According to rev-vdW-DF2, ZrPtS4 (P2/m) (-3% biaxial strain in the (100) plane) has a volume per atom of 19.6 Å^3/atom.
According to PBE+D3(BJ), MoReSe8W2 (No. 156) (biaxial ε∥ = -2.25%, (10-10) plane) has a volume per atom of 18.8 Å^3/atom.
At the CHGNet 0.3.0 (machine-learned potential) level, orthorhombic BiNiO3 shows a volume per atom of 11.9 Å^3/atom.
At the r²SCAN level, Al2B3GaSb6 (No. 156) shows a volume per atom of 23.5 Å^3/atom.
According to rVV10, AsSb3 (No. 8) (biaxial ε∥ = +0.5%, (100) plane) has a volume per atom of 31.4 Å^3/atom.
According to PET-MAD-S 1.6 (machine-learned potential), CdSe5Zn4 (No. 119) (biaxial ε∥ = -2.4%, (001) plane) has a volume per atom of 23.3 Å^3/atom.
Experiment gives Ge (Fd-3m) a volume of 22.64 Å³/atom (298 K, diffraction). At the GFN1-xTB (tight binding) level, diamond-cubic Ge (Fd-3m) shows a volume per atom of 24.4 Å^3/atom.
At the PBEsol level, Ni4FePt3 (I4/mmm) shows a volume per atom of 12.5 Å^3/atom.
In the lab, unstrained CdGa2S4 (I-4) shows a volume of 22.37 Å³/atom (diffraction). According to PET-MAD-S 1.6 (machine-learned potential), defect chalcopyrite CdGa2S4 (I-4) (+3% uniaxial strain along [100]) has a volume per atom of 23.1 Å^3/atom.
Experiment gives unstrained Fe4LaP12 (Im-3) a volume of 14.13 Å³/atom (diffraction). According to LDA, filled skutterudite Fe4LaP12 (biaxial ε∥ = +0.75%, (001) plane) has a volume per atom of 13.7 Å^3/atom.
At the SevenNet-0 (machine-learned potential) level, Mg6S5Se (No. 156) (biaxial ε∥ = -1%, (10-10) plane) shows a volume per atom of 23.5 Å^3/atom.
Measurements on unstrained HfPtSi (Pnma) find a volume of 15.91 Å³/atom (diffraction). At the PBE level, HfPtSi (No. 216) (biaxial ε∥ = -1%, (110) plane) shows a volume per atom of 18.7 Å^3/atom.
According to PBEsol, Hf2Ag (I4/mmm) has a volume per atom of 19.8 Å^3/atom.
According to GFN1-xTB (tight binding), AsGaIn3P3 (No. 160) (biaxial ε∥ = -2%, (0001) plane) has a volume per atom of 24.9 Å^3/atom.
According to PBE, AlGa3PSb3 (No. 8) has a volume per atom of 27.5 Å^3/atom.
As measured, unstrained PtSi (Pnma) has a volume of 14.95 Å³/atom (diffraction). According to PET-OMat-S (machine-learned potential), orthorhombic PtSi (Pnma) (-1.5% biaxial strain in the (001) plane) has a volume per atom of 15.1 Å^3/atom.